compound & symmetry & system & functional & remark & result & expt. \\
\hline
trigonal Ti2AgAl3 & P3m1, no. 156 & - & PBEsol & - & lowest optical phonon at the zone centre (negative if imaginary) 54.94 cm⁻¹ & - \\
tetragonal AlHf4N4 & I4/m, no. 87 & - & PET-OMat-S (machine-learned potential) & - & shear modulus (Hill average) 69.93 GPa; Young's modulus (Hill average) 185.7 GPa; elastic constant C11 237.9 GPa; elastic constant C12 178.9 GPa; elastic constant C13 77.58 GPa; elastic constant C33 499.3 GPa & - \\
Mo2S2SeTe & Cm & +2% biaxial strain in the (100) plane & HSEsol & - & calculated band gap 0.83 eV & - \\
CsCl-type CoSi & Pm-3m & - & LDA & without LO-TO splitting & highest zone-center phonon frequency 286 cm-1 & CoSi (B20 cubic, P213): highest zone-centre phonon 423.4 cm⁻¹ (single crystal, 40 K, inelastic neutron scattering) \\
ZrAu & Pmma & - & PET-OMat-S (machine-learned potential) & - & formation energy -0.54 eV/atom & - \\
chalcopyrite CdSnP2 & I-42d & +4.5% shear strain between [110] and [001] & LDA+SOC & doubtful: the gap is so narrow that the bands may be crossed or inverted & calculated band gap 0.08 eV & unstrained CdSnP2 (I-42d): band gap 1.14 eV \\
monoclinic In2SnBi2 & C2/m, no. 12 & -1% biaxial strain in the (100) plane & optB86b-vdW & doubtful & density of states within about 0.2 eV of the Fermi level 0.466 states/eV per atom & - \\
rhombohedral AlYO3 & R-3, no. 148 & - & PBEsol & - & density 4.863 g/cm³; mean distance to the nearest neighbour 1.967 Å; lattice constant a 5.205 Å; lattice constant c 14.31 Å; mean distance from the Al site to its 6 nearest neighbours 1.951 Å & AlYO3 (orthorhombic perovskite, Pnma): density 5.35 g/cm³ \\
orthorhombic NbSi & Pnma, no. 62 & - & WC & - & density of states within about 0.2 eV of the Fermi level 0.563 states/eV per atom & - \\
Pb3Hg5S6Se2 & P3m1 & - & r²SCAN & - & volume 30.0 Å³/atom & - \\
In2Te & Cmcm & - & r²SCAN+SOC & - & volume 30.7 Å³/atom & - \\
orthorhombic GaAlB2P4 & Amm2, no. 38 & - & HSE06 & - & formation energy -0.29 eV/atom & - \\